Computed values

Task: estimate the MACE-MPA-0 (machine-learned potential) result for tetragonal O6PbSrZr2 (P4/mmm).
Answer: volume 14.8 Å³/atom

Q: What does GGA-PBEsol give for Pt (Fm-3m)?
A: The elastic constant C44 is 72.42 GPa.
When Pt (Fm-3m) is measured, the C44 is 76.5 GPa (single crystal, 300 K).

Q: What does r2SCAN meta-GGA give for C15 HfZn2?
A: The volume is 16.1 Å³/atom.
Experimentally, HfZn2 (Fd-3m) has a volume of 16.34 Å³/atom (diffraction).

Q: What does GGA-PBEsol give for orthorhombic AlAsGaN (Pmm2)?
A: The density of states within about 0.2 eV of the Fermi level is 0.158 states/eV per atom and the mean Fermi velocity is 4.577 10⁵ m/s.